Computed values

In the lab, TlBr (Pm-3m) shows a band gap of 2.7 eV. At the DFT (PBE) level, TlBr (P6_3/mmc, no. 194) shows a theoretical electronic band gap of 3.1 eV.
Measurements on SbSiTe3 (R-3) find a band gap of 0.6 eV (powder, optical absorption edge). According to HSE06 hybrid DFT, SbSiTe3 (R-3, no. 148) has a theoretical electronic band gap of 0.7 eV.
At the DFT (PBE) level, GdPt3Si (P4mm) shows a magnetic moment per atom of 0.0 μB/atom.
According to r2SCAN meta-GGA, NiRhZnAl (F-43m) has a calculated density of 8.42 g/cm3, an energy relative to competing phases of 66 meV/atom, an E_coh of 4.43 eV atom⁻¹ and an electronic density of states at the Fermi level N(E_F) of 0.45 per eV per atom.
At the r2SCAN meta-GGA level, FeCr3S6 (R3, no. 146) shows a calculated density of 3.63 g/cm3, an energy relative to competing phases of 30 meV/atom and an E_coh of 4.18 eV atom⁻¹.
According to r2SCAN meta-GGA, V2Be3As (P6_3/mmc, no. 194) has an atomic volume of 10 Å^3/atom.
According to HSE06 hybrid DFT, ScInF6 (Imma, no. 74) has a theoretical electronic band gap of 8.1 eV.
At the HSE06 hybrid DFT level, CsGaSe2 (C2/c, no. 15) shows a theoretical electronic band gap of 3.5 eV.
According to r2SCAN+U+rVV10, ScCrF5 (P2_1/m, no. 11) has a calculated density of 3.12 g/cm3 and an energy relative to competing phases of 37 meV/atom.
According to DFT (PBE), Ga2AlS3Cl3 (Pmn2_1, no. 31) has a magnetic moment per atom of 0.0 μB/atom.
According to HSE06 hybrid DFT, S3O4Br6 (C2, no. 5) has a theoretical direct gap E_g^dir of 3.40 eV.
According to DFT (PBE), CsCoHfI7 (R3m, no. 160) has a heat of formation of -0.8 eV atom⁻¹.
According to r2SCAN+U+rVV10, Cs2LiMn3Cl12 (C2/m, no. 12) has a magnetic moment per atom of 0.7 μB/atom.
At the r2SCAN+U level, RaLaCoMnO6 (P-1, no. 2) shows an atomic volume of 13 Å^3/atom.
At the HSE06 hybrid DFT level, Fr2NbOF5 (I4mm, no. 107) shows a theoretical direct gap E_g^dir of 6.22 eV.
Measurements on La2CoO4 (Cmce) find an ordered moment of 2.9 μB (for Co). At the r2SCAN meta-GGA level, orthorhombic La2CoO4 (Cmce) shows a largest atomic magnetic moment of 2.38 μ_B, a magnetization of 0.00 T and an energy by which FM order is favored over the best competing order of -103 meV per magnetic atom.
At the r2SCAN meta-GGA level, NiH (Fm-3m, no. 225) shows a calculated density of 7.96 g/cm3, an E_coh of 3.50 eV atom⁻¹ and an electronic density of states at the Fermi level N(E_F) of 0.37 per eV per atom.
At the r2SCAN+U+rVV10 level, Rb2CoI4 (P2_1/m, no. 11) shows a theoretical direct gap E_g^dir of 2.61 eV.
According to r2SCAN meta-GGA, Li2GeTeO6 (C2, no. 5) has a modulus of elasticity in shear of 43 GPa and a Young's modulus E of 112 GPa.
At the r2SCAN meta-GGA level, Y3Co13B2 (P6/mmm) shows a calculated density of 7.60 g/cm3, an energy relative to competing phases of 52 meV/atom, an E_coh of 4.95 eV atom⁻¹ and an electronic density of states at the Fermi level N(E_F) of 0.91 per eV per atom.
According to r2SCAN+rVV10, ordered Mg0.5Cd0.5Te (I-42d, no. 122) has a calculated density of 4.79 g/cm3, an energy relative to competing phases of 3 meV/atom and an E_coh of 2.81 eV atom⁻¹.
According to r2SCAN+rVV10, RbGdTe4 (P4/nbm) has a largest atomic magnetic moment of 7.07 μ_B, a magnetization of 0.00 T and an energy by which FM order is favored over the best competing order of -3 meV per magnetic atom.
According to HSE06 hybrid DFT, Lu2ZnO4 (Fd-3m) has a theoretical electronic band gap of 4.2 eV.
At the r2SCAN+rVV10 level, Zn3Se3·8H2O (P2_1, no. 4) shows a heat of formation of -1.0 eV atom⁻¹.